First-principles data

HSEsol gives GaPt2Mn (Fm-3m, no. 225) a wavenumber of the lowest-lying optical phonon at the Brillouin zone centre (negative if imaginary) of 84.17 1/cm.

r2SCAN-L gives Mg2AuIn (Fm-3m) (remark: doubtful) a mean Fermi speed of 13.26 10⁵ m/s.

r²SCAN gives Lu3Sb2S (P-3m1, no. 164) a V/N of 25 Å³ per atom.

r2SCAN+D3(BJ)-ATM gives cubic AlLiK2H6 a computed minimum direct energy gap of 3.660 eV.

HSE06 predicts that ordered Cd0.25Hg0.75Te (I-42m, no. 121) (+4.5% shear strain between [001] and [110]) has a computed minimum direct energy gap of 0.241 eV.

r²SCAN predicts that Pd2V (Immm, no. 71) (-0.8% uniaxial strain along [001]) has a length of lattice vector a of 2.719 Å, a lattice constant b of 3.790 Å, a unit-cell edge length c of 8.196 Å, a volumetric mass density of 10.37 g/cm³, an average distance from each atom to its closest neighbor of 2.676 Å and a shortest center-to-vertex distance in the V coordination polyhedron of 2.687 Å. Experiment gives Pd2V (Immm) a = 2.75, b = 3.751, c = 8.25 Å (diffraction, on the paper's own axes).

PBEsol predicts that rocksalt ScN (Fm-3m, no. 225) has a VRH Poisson's ratio of 0.191, an aggregate compressional wave velocity VP of 9.984 km s⁻¹, a shear sound speed (polycrystalline) of 6.169 km s⁻¹ and a θD^el of 905.8 K. Experimentally, it has a Debye temperature of 721 K.

PBEsol predicts that GaInCuAuSe4 (I-4, no. 82) has an E_f of -0.4 eV/atom.

PET-MAD-S 1.6 (machine-learned potential) predicts that ZnBeGeTe4 (I-4, no. 82) has an E_f of -0.3 eV/atom.

r²SCAN gives ordered Mo0.5W0.5O2 (P-421m, no. 113) (remark: doubtful) a room-temperature resistivity of 83 μΩ-cm.

PBEsol predicts that AuNaK2O (P4/mmm, no. 123) has a bulk modulus of 24 GPa.

r2SCAN+rVV10 gives Al3CuNi2 (Cmmm, no. 65) an E_f of -0.5 eV/atom.

HSE06 gives AuAg3Ca2 (R-3m, no. 166) (on the lattice of Ca2Pd3Au) (remark: without LO-TO splitting) a highest optical phonon frequency at Γ of 245 1/cm.

PBEsol predicts that AgK2Rb2F5 (C2/m) has an E_f of -2.3 eV/atom.

r2SCAN+D3(BJ) gives InAl2Se2S2 (Cm, no. 8) an E_f of -0.8 eV/atom.

r²SCAN predicts that monoclinic WO3 (P21/c, no. 14) (at 5 GPa) (remark: doubtful: two programs disagree under PBEsol) has an average distance from each atom to its closest neighbor of 1.788 Å and a shortest center-to-vertex distance in the O coordination polyhedron of 1.766 Å.

r²SCAN predicts that Cs2TeO4 (I4/mmm, no. 139) (remark: without LO-TO splitting) has a highest optical phonon frequency at Γ of 743 1/cm.

r2SCAN0 gives zincblende GaSb (F-43m, no. 216) a computed energy gap of 1.8 eV. Experiment gives it a band gap of 0.73 eV (zinc blende, 300 K, direct).

DD-RSH-CAM predicts that AlGaSTe2 (Cc, no. 9) has a computed energy gap of 3.0 eV.

r²SCAN gives ZrVP (I4/mmm) a wavenumber of the lowest-lying optical phonon at the Brillouin zone centre (negative if imaginary) of 147.6 1/cm.

SOGGA11 predicts that Zn2AuMg (I-4m2, no. 119) has a density of electronic states g(E) within roughly 0.2 eV on either side of the Fermi level of 0.253 states/eV per atom and a mean Fermi speed of 10.78 10⁵ m/s.

LDA predicts that InMn (P6/mmm, no. 191) (+2% uniaxial strain along [11-20]) has a density of electronic states g(E) within roughly 0.2 eV on either side of the Fermi level of 1.237 states/eV per atom, a DOS spin polarization near EF of -60.56 % and a largest on-site spin moment of 3.023 μB.

PBEsol predicts that InPt2Mg3 (P4/mmm, no. 123) has a C33 of 108.3 GPa, a C44 of 26.13 GPa, a VRH Poisson's ratio of 0.290, an aggregate compressional wave velocity VP of 3.805 km s⁻¹, a shear sound speed (polycrystalline) of 2.069 km s⁻¹ and a θD^el of 264.4 K.

B3PW91 gives TlMgKF4 (I4mm, no. 107) a computed energy gap of 5.6 eV.